As measured, GaSb (F-43m) has an electron affinity of 4.06 eV (approximate value). With r2SCAN meta-GGA, we obtain for the (001) face of GaSb (gallium(III) antimonide) [No. 136] (d$_{slab}$ = 8.7 Å) a conduction band minimum below the vacuum level of 4.12 eV.
Calculations on Al$_{21}$Si$_{2}$P$_{10}$As$_{9}$ [No. 1] (middle impurity pair) with HSE06 hybrid DFT (remark: doubtful: it includes the strain energy of another functional's geometry) yield a pair binding energy (negative = bound) of -0.173 eV.
Calculations on Cl-site Se (Se$_{Cl}$) (next to 6 Cs) in Cs$_{3}$Ag$_{2}$Cl$_{3}$Br$_{2}$ [No. 69] (substituted fraction x = 1/9) with r2SCAN meta-GGA yield a cell spin magnetic moment of 1 μ_B.
Calculations on La-site Y (Y$_{La}$) in La$_{3}$Pd$_{2}$CuAl$_{3}$ [No. 157] (substituted fraction x = 1/9) with DFT (PBEsol) yield a cell parameter a of 7.202 Å, a cell parameter along the c axis of 4.160 Å, a doped-site bond distance d$_{avg}$, averaged over the 11 nearest neighbours of 3.132 Å and a change in cell volume per atom of -1.110 %.
Calculations on a neutral missing Ge atom (V$_{Ge}$) (site 4 of 8) in TaMo$_{2}$RuGe$_{8}$ [No. 6] (24-atom host supercell, chemical potentials taken from the elemental phases) with PET-MAD-S 1.6 (machine-learned potential) yield a ΔE$_{f}$ of 2.37 eV.
Calculations on Ba$_{4}$Ru$_{4}$As$_{3}$P [No. 107] with r2SCAN meta-GGA yield a bulk modulus B of 34 GPa.
With SevenNet-l3i5 (machine-learned potential), we obtain for RbMn$_{4}$CrS$_{8}$ [No. 8] a transverse wave speed c$_{T}$ in a polycrystalline solid of 2.221 km/s and a Debye characteristic temperature from elastic data of 265.7 K.
Calculations on the (010) Y$_{3}$Au$_{2}$Ge$_{4}$ surface [No. 12] (d$_{slab}$ = 6.6 Å) with DFT (PBEsol) yield a density of states within about 0.2 eV of the Fermi energy of 0.571 states/eV per atom.
With PET-MAD-S 1.6 (machine-learned potential), we obtain for the (010) RbTlAu$_{2}$I$_{4}$ surface [No. 23] (d$_{slab}$ = 8.5 Å) a surface energy σ of 0.11 J/m².
With r2SCAN meta-GGA, we obtain for a neutral missing Mg atom (V$_{Mg}$) in MgZn$_{2}$O$_{3}$ [No. 164] (24-atom host supercell, chemical potentials taken from the elemental phases) a ΔE$_{f}$ of 7.66 eV.
With r2SCAN meta-GGA, we obtain for a neutral missing Sr atom (V$_{Sr}$) in Cs$_{2}$SrCdCl$_{6}$ [No. 225] (40-atom host supercell, chemical potentials taken from the elemental phases) a ΔE$_{f}$ of 10.28 eV.
Calculations on In8Sn3 [C2/m] with WC (remark: doubtful: it includes the strain energy of another functional's geometry) yield an enthalpy of formation of 0.00 eV atom⁻¹.
In the lab, KCrS2 (R-3m) shows an ordered moment of 3.04 μB (powder, for Cr, neutron diffraction). With TM, we obtain for KCrS$_{2}$ (potassium chromium disulfide) [No. 160] a highest spin magnetic moment among all atomic sites of 2.966 μ_B.
With mBEEF, we obtain for Nb2CoRh [C2/m] (remark: doubtful: it includes the strain energy of another functional's geometry) an excess enthalpy over a mechanical mixture of Pmma NbRh and Pmma NbCo of 29.90 meV/atom.
With PET-OMat-S (machine-learned potential), we obtain for Rh-site Ir (Ir$_{Rh}$) in Sr$_{3}$Au$_{2}$Rh$_{2}$Ge$_{4}$ [No. 12] (substituted fraction x = 1/6) a substitution energy of 0.29 eV.
With r2SCAN meta-GGA, we obtain for Mn$_{13}$Fe$_{3}$ [No. 38] (remark: doubtful) a cell parameter a of 7.428 Å, a b lattice parameter of 7.584 Å and a cell parameter along the c axis of 7.446 Å.
When MnO2 (β, P42/mnm) is measured, the electron affinity is 5.29 eV (pyrolytic, high vacuum after heat treatment). With N12-SX, we obtain for the (001) spinel manganese(IV) oxide surface (d$_{slab}$ = 8.0 Å) (remark: not the ground state) a conduction band minimum below the vacuum level of 5.34 eV.
With HLE16, we obtain for FrAlPo$_{2}$ [No. 15] a calculated lowest direct band-gap energy E$_{dir}$ of 2.388 eV.
Calculations on Tl$_{5}$F$_{3}$Br$_{2}$ [No. 12] with HSE03+SOC yield a calculated lowest direct band-gap energy E$_{dir}$ of 2.667 eV.
Calculations on TbB$_{2}$ (terbium diboride) [No. 191] with r2SCAN meta-GGA (remark: doubtful: it includes the strain energy of another functional's geometry) yield an enthalpy of formation of -0.64 eV atom⁻¹.
Calculations on the (10-11) face of Y$_{2}$Se$_{3}$ (diyttrium triselenide) [No. 167] (d$_{slab}$ = 5.9 Å) with DFT (PBEsol) yield a conduction band minimum below the vacuum level of 3.87 eV.
Calculations on the (110) surface of Si2C [I41/amd] (4.6 Å film) with HSE06 hybrid DFT yield a conduction band minimum below the vacuum level of 5.10 eV.
With DFT-LDA, we obtain for Cd substituting for Mg in Mg3Co4Si4 [I-43m] (1 in 12) (remark: doubtful: it includes the strain energy of another functional's geometry) a substitution energy of 0.61 eV.
With r2SCAN meta-GGA, we obtain for Y$_{6}$As$_{2}$PS$_{3}$ [No. 2] a density of states within about 0.4 eV of the Fermi energy of 0.309 states/eV per atom.
With BEEF-vdW, we obtain for WNi$_{2}$ [No. 191] a V/N of 12.5 Å³ per atom.
Calculations on the (101) LaNi$_{4}$Ge$_{2}$ surface [No. 140] (d$_{slab}$ = 7.8 Å) with DFT (PBEsol) yield a density of states within about 0.2 eV of the Fermi energy of 0.753 states/eV per atom.
With LDA (VWN), we obtain for PdAu$_{2}$Al$_{6}$ [No. 71] a density of states within about 0.2 eV of the Fermi energy of 0.324 states/eV per atom.
Calculations on the (101) NiGe$_{4}$ surface [No. 125] (d$_{slab}$ = 7.6 Å) with DFT-LDA yield a work function Φ of 4.61 eV.
With HSE06 hybrid DFT, we obtain for the (010) surface of Sc6SeS5 [C2/m] (5.5 Å film) a work function Φ of 2.66 eV.
With DFT (PBEsol), we obtain for a (010) film of BeZnS2 (about 7 Å thick ({110} on the underlying cubic axes), with Te for the outermost S) a mean nearest-neighbour distance of 2.160 Å, a separation of the outermost nuclei along the surface normal of 6.905 Å and a d$_{NN}$ between a substituted site and the rest of the film of 2.312 Å.
Calculations on a neutral interstitial O atom (O$_{i}$) in Li$_{3}$Tl [No. 225] (32-atom supercell, Li-rich conditions) with HSE06 hybrid DFT (remark: doubtful: it includes the strain energy of another functional's geometry) yield a ΔE$_{f}$ of -3.33 eV.
Calculations on the (100) Ta$_{3}$Al$_{2}$ surface [No. 127] (d$_{slab}$ = 13.8 Å) with DFT-LDA yield a work function Φ of 4.54 eV.